Computed values

- CuAl3 [I4/mmm]: EAM (force field) volume per atom 16 Å3/atom
- NbWCr₂N₂ [P4mm, No. 99]: PET-OMat-S (machine-learned potential) volume per atom 11 Å3/atom
- Ge₃Br₂I₄ [P3̄m1, No. 164], -1% (0001) biaxial strain: rev-vdW-DF2 volume per atom 33 Å3/atom
- rock-salt europium monoxide: PBE volume per atom 16 Å3/atom [experiment: volume 17.01 Å³/atom (diffraction)]
- beta-zirconium [Im3̄m, No. 229]: MEAM (force field) volume per atom 23 Å3/atom [experiment: volume 23.72 Å³/atom (diffraction)]
- NbWMo₂S₈ [P3m1, No. 156], +1% (0001) biaxial strain: PBE+D3(BJ) volume per atom 18 Å3/atom
- NbV₃O₈ [P2/m, No. 10]: MACE-MPA-0 (machine-learned potential) volume per atom 11 Å3/atom
- Li₃Ag [Fm3̄m, No. 225]: PBE+D3 volume per atom 15 Å3/atom
- IrTiSi₂ [Pmn2₁, No. 31]: PBE volume per atom 15 Å3/atom
- silica [C2, No. 5]: rSCAN volume per atom 17 Å3/atom [experiment: SiO2 (P3221): volume 12.57 Å³/atom (diffraction)]
- Na₅Cl₄Br [R3̄m, No. 166], -1.2% (0001) biaxial strain: PET-MAD-S 1.6+D3(BJ) (machine-learned potential) volume per atom 22 Å3/atom
- GaScO₃ [R3̄c, No. 167]: PET-OMat-S (machine-learned potential) volume per atom 12 Å3/atom